DFT results

When silver copper sulfide (AgCuS) (#63) is calculated with r²SCAN+D3(BJ), the calculated VBM–CBM gap is 0.41 eV. As measured, AgCuS (room-temperature orthorhombic (beta), Cmc21) has a band gap of 0.9 eV (optical diffuse reflectance). We ran HSE12 on RuCoNiAl3 (P4mm) (+2% biaxial strain in the (001) plane, other dimensions held) and found that its calculated VBM–CBM gap is 0.00 eV. When SnSi₃ (#160) (-0.8% (0001) biaxial strain) is calculated with PBEsol, the calculated VBM–CBM gap is 0.00 eV. When 15R-ZnS (R3m) is calculated with MS-B86bl, the calculated VBM–CBM gap is 2.63 eV. Measurements on ZnS (phase not stated) find a band gap of 3.8 eV (n-type). When Sc₂YAl₂N₅ (#160) is calculated with GW (G0W0 from r²SCAN), the calculated VBM–CBM gap is 1.11 eV. We ran HSE06 on CaAlGa3 (I-4m2) and found that its calculated VBM–CBM gap is 0.00 eV. We ran r²SCAN on Pd₄Se (#114) (+3.6% [001] uniaxial strain, lateral dimensions fixed) and found that its calculated VBM–CBM gap is 0.00 eV. Experimentally, unstrained Pd4Se (P-421c) has a band gap of 0 eV (a metal, no gap). We ran HSE06 on KNa₂CuO₂ (#139) and found that its calculated VBM–CBM gap is 3.28 eV. We ran DD-r²SCANH on AgScGeS₄ (#82) (lattice parameters set to AgAlGeS₄ values) and found that its calculated VBM–CBM gap is 3.08 eV. We ran HSE06 on Ga₄As₂BiP (#82) and found that its calculated VBM–CBM gap is 0.71 eV. We ran HSE06 on Pb₃SnS₄ (#166) (-1.2% (0001) biaxial strain) and found that its calculated VBM–CBM gap is 0.33 eV. We ran vdW-DF3-opt2 on W₂SiGe₃ (#5) (lattice parameters set to Ti₂SiGe₃ values) and found that its calculated VBM–CBM gap is 0.00 eV. When Hf3Zr (Pm-3m) is calculated with HSE06, the calculated VBM–CBM gap is 0.00 eV. When Mg₂SeTe (#123) is calculated with r²SCAN50, the calculated VBM–CBM gap is 3.67 eV. We ran DD-RSH-CAM on CB₄Cl₆O (#160) (3 GPa) and found that its calculated VBM–CBM gap is 6.89 eV. When IrCu2Al (F-43m) is calculated with LDA (VWN), the calculated VBM–CBM gap is 0.00 eV. We ran HSE06 on Be₄CdZn₃Se₈ (#156) and found that its calculated VBM–CBM gap is 2.57 eV. We ran HSE06 on zinc aluminate spinel (#227) (uniaxially strained by -0.75% along [111]) and found that its calculated VBM–CBM gap is 5.98 eV. When zinc-blende ZnO is calculated with QSGW, the calculated VBM–CBM gap is 3.84 eV. Measurements on ZnO (F-43m) find a band gap of 3.27 eV (zinc blende). When KMnTe2 (I-4m2) is calculated with PBEsol+SOC, the calculated VBM–CBM gap is 0.00 eV. When magnesium telluride (MgTe) (#166) (uniaxially strained by -2% along [112̄0]) is calculated with r²SCAN+rVV10, the calculated VBM–CBM gap is 2.43 eV. When unstrained MgTe (phase not stated) is measured, the band gap is 3.5 eV (approximate value). When MgO2 (Cmcm) is calculated with r²SCAN0, the calculated VBM–CBM gap is 5.19 eV. Experiment gives MgO2 (Pa-3) an optical gap of 4.41 eV (nanostructure, UV-Vis absorption). We ran r²SCAN on Pb₂ZnSnSe₄ (#10) (lattice parameters set to Pb₂CdSnSe₄ values) and found that its calculated VBM–CBM gap is 0.00 eV. We ran TPSSh on GaAlN₂ (#166) (4.5 GPa) and found that its calculated VBM–CBM gap is 3.54 eV.